DFT results

Ca-Rh-Cu compound Ca₃RhCu (P2₁/m), -0.8% biaxial strain in the (100) plane
functional: MACE-MPA-0 (machine-learned potential)
E_strain: 0.556 meV per atom
average in-plane normal stress (+ tensile, − compressive): -0.450 GPa

Zr₄SiN₅ (R3̄m), at 4 GPa
functional: r2SCAN meta-GGA
calculated band gap Eg: 0.00 eV

Sn2Ge3Se2Te3 (C2/m)
functional: HSE06 hybrid DFT
calculated band gap Eg: 0.29 eV

Cr-Pt-Ga compound CrPt₆Ga (P4/mmm)
functional: MACE-MPA-0 (machine-learned potential)
cell volume per atom: 15.2 Å^3/atom

In2CdS4 (Fd-3m)
functional: DFT (PBEsol)
conduction-band effective mass: 0.11 m_e
experimental value: electron mass = 0.18 m_e

Fe-Ni compound FeNi₅ (P6̄2m), on the lattice of PdNi5
functional: DFT (PBEsol)
total magnetic moment per atom: 0.98 μ_B/atom

potassium iron fluoride (K₂FeF₅) (P4/mmm)
functional: HSE06 hybrid DFT
formation energy: -2.83 eV per atom

wurtzite CdTe (P63mc), +1.6% biaxial strain in the (10-10) plane
functional: B3LYP
calculated band gap Eg: 1.51 eV
experimental value: CdTe (P63mc): band gap = 1.47 eV (film, UV-Vis absorption)

C4H6N4O3S2 (P-1), at 4 GPa
functional: r²SCAN+D3(BJ)
cell volume per atom: 9.0 Å^3/atom
experimental value: C4H6N4O3S2 (P-1) at ambient pressure: volume = 10.81 Å³/atom (100 K, diffraction)

Ti-Nb-Mo compound TiNbMo₁₄ (Cmmm), +1.5% uniaxial strain along [001]
functional: r2SCAN meta-GGA
remark: doubtful
E_strain: 2.981 meV per atom

Pb₃Hg₂S₂Te₃ (Cm)
functional: DFT (PBEsol)
D_calc: 8.546 g/cm^3
average nearest-neighbor distance: 2.834 Å
lattice constant a: 15.02 Å
unit-cell edge length b: 4.314 Å
c-axis length: 10.33 Å
conventional-cell β: 121.5 deg

thallium manganese tin fluoride (Tl₄MnSnF₁₂) (R3̄m), at 4 GPa
functional: HSE06 hybrid DFT
maximum site-projected spin moment: 2.856 Bohr magnetons

SnGe3C2 (P3m1)
functional: RPA@r²SCAN
formation energy: 0.59 eV per atom

Tl2CrFCl3 (Immm)
functional: CHGNet 0.3.0 (machine-learned potential)
min. optical phonon freq. at Γ (imag. as negative): 15.16 cm-1

Co-Pt-Ni-Al compound CoPtNi₃Al₃ (Amm2), +1% biaxial strain in the (010) plane
functional: r2SCAN meta-GGA
lattice constant a: 2.812 Å
unit-cell edge length b: 8.172 Å
c-axis length: 8.441 Å
D_calc: 8.748 g/cm^3
average nearest-neighbor distance: 2.466 Å
smallest first-neighbour distance of aluminum: 2.428 Å

lutetium molybdenum nitride (LuMoN₂) (R3̄m)
functional: r2SCAN meta-GGA
cell volume per atom: 11.4 Å^3/atom